First-principles data

PBE+D3 run on Al3P2As (P3m1) finished: directionally averaged hole effective mass (harmonic mean) = 0.314 m0, Hill shear modulus = 45.68 GPa, polycrystalline Young's modulus (Hill) = 115.0 GPa, C11 = 149.2 GPa, C12 = 49.19 GPa
AM05 run on Rb2PdTe2 (Immm) finished: computed minimum direct energy gap = 1.304 eV
BLYP run on ordered Mg0.5Zn0.5O (Cm), under uniaxial strain of +3% in the [010] direction finished: computed E_gap = 2.02 eV; vs measured: Mg0.5Zn0.5O (alloy): band gap = 4.5 eV (film, metastable solid solution)
LDA run on Ga2B3N4As (Imm2) (remark: doubtful) finished: directionally averaged hole effective mass (harmonic mean) = 0.333 m0
LAK run on fcc Pt, at 16 GPa finished: atomic volume = 15.1 Å^3/atom; vs measured: Pt (Fm-3m) at ambient pressure: volume = 15.08 Å³/atom (diffraction)
MACE-MPA-0 (machine-learned potential) run on SrZrFe4 (F-43m) finished: atomic volume = 16.3 Å^3/atom
PET-OMAD-S (machine-learned potential) run on In9ScLu2 (P-3m1), (11-20) in-plane biaxial strain of -2.4% finished: strain-induced change in total energy = 8.198 meV/atom, avg. in-plane stress (+ = tension) = -2.459 GPa
PET-OMat-S (machine-learned potential) run on NiCoV2Si2 (R3m) (remark: without LO-TO splitting) finished: maximum zone-center phonon frequency (no LO-TO splitting) = 368 cm^-1